Calculated properties

Compound, Space group, Case, Theory, Remark, Result, experiment
PbSnSTe, R3m, under 1 GPa, PET-OMAD-S (machine-learned potential), without LO-TO splitting, maximum zone-center phonon frequency (no LO-TO splitting) 168 1/cm, -
Hf4SO7, P1, -, PBE, doubtful, electron effective mass 1.17 m₀, -
AlB5N6, P3m1, -1% uniaxial deformation along [1-100], PBE, -, calculated min. direct gap 4.468 eV, -
B2 FeAl, -, biaxially strained by -1% in the (110) plane, MACE-MPA-0 (machine-learned potential), -, volume per atom 11.5 Å³ per atom, unstrained FeAl (Pm-3m): volume = 12.32 Å³/atom (diffraction)
YAu2Tl, Fm-3m, -, r2SCAN, -, volume per atom 21.8 Å³ per atom, -
ScYAl2O6, P4/mmm, -, r2SCAN, -, electron effective mass 0.77 m₀, -
hawleyite (CdS), -, -, r2SCAN, -, calculated min. direct gap 1.516 eV, "band gap = 2.42 eV (sphalerite, 298 K)"
NiCu4, C2/m, "ε_biax = +1% in the (100) plane, all other strains zero", LDA, -, calculated band gap E_g 0.00 eV, "unstrained Cu0.8Ni0.2 (alloy): band gap = 0 eV (metallic, no gap)"
AgInCl4, C2/m, biaxially strained by -1.5% in the (100) plane, PET-OMAD-S+D3(BJ) (machine-learned potential), -, E_strained − E_unstrained 2.071 meV/atom; mean in-plane stress σ_∥ (positive = tensile) -0.974 GPa, -
SnSb7, R3m, -, PBE, -, volume per atom 31.6 Å³ per atom, -
TaInS2, P63/mmc, -, r2SCAN, -, mean density of states in a window of roughly ±0.2 eV centred on E_F 0.361 states/eV per atom, -
SnSSe, Cm, biaxially strained by -0.8% in the (001) plane, PBE+D3(BJ), -, volume per atom 23.9 Å³ per atom, -